Calculated properties

WTaIrPt in Pmm2 by LAK -> computed band gap 0.00 eV
cotunnite HfO2, ε_biax = +2% in the (010) plane, all other strains zero by HSE06@PBE -> computed band gap 4.99 eV [experimental value: HfO2 (phase not stated): band gap 6.0 eV (gate oxide)]
orthorhombic GaC2N in P222_1 by HSE06@PBE -> computed band gap 1.73 eV
orthorhombic MoTiGe2Si2 in F222 by AM05 -> computed band gap 0.00 eV
Ge2SbScTe5 in P3m1, +1.2% biaxial strain in the (0001) plane by rVV10 -> computed band gap 0.38 eV
Ga8P3As5 in P2 by PBEsol -> computed band gap 0.92 eV
fcc Rh, at a pressure of 10 GPa by WC -> computed band gap 0.00 eV [experimental value: Rh (Fm-3m) at ambient pressure: band gap 0 eV (a metal, no gap)]
Mn2AuPd in Pmmm by r2SCAN -> computed band gap 0.00 eV
trigonal GeSi3C3Sn in P3m1, at a pressure of 6 GPa by GFN1-xTB (tight binding) -> computed band gap 0.00 eV
tetragonal ordered Mo0.5W0.5S3 in P4mm by AM05 -> computed band gap 0.00 eV
tetragonal TiMgO3 in P4mm, at a pressure of 10 GPa by mBJ -> computed band gap 3.82 eV [experimental value: TiMgO3 (R-3) at ambient pressure: band gap 3.7 eV (298 K)]
trigonal Al2GaInN4 in P3m1 by GW (G₀W₀@PBE) -> computed band gap 1.99 eV
NiAl5 in R-3c by PBEsol -> computed band gap 0.00 eV
orthorhombic SnSr2S4 in Ama2, -2% [100] uniaxial strain by r2SCAN -> computed band gap 3.01 eV
PbSiGe2 in P3m1, -2.25% uniaxial strain along [0001] by LDA -> computed band gap 0.00 eV
orthorhombic ordered Mg0.5Cd0.5F2 in Cmmm, (001) in-plane biaxial strain of +1% by revTPSS -> computed band gap 4.37 eV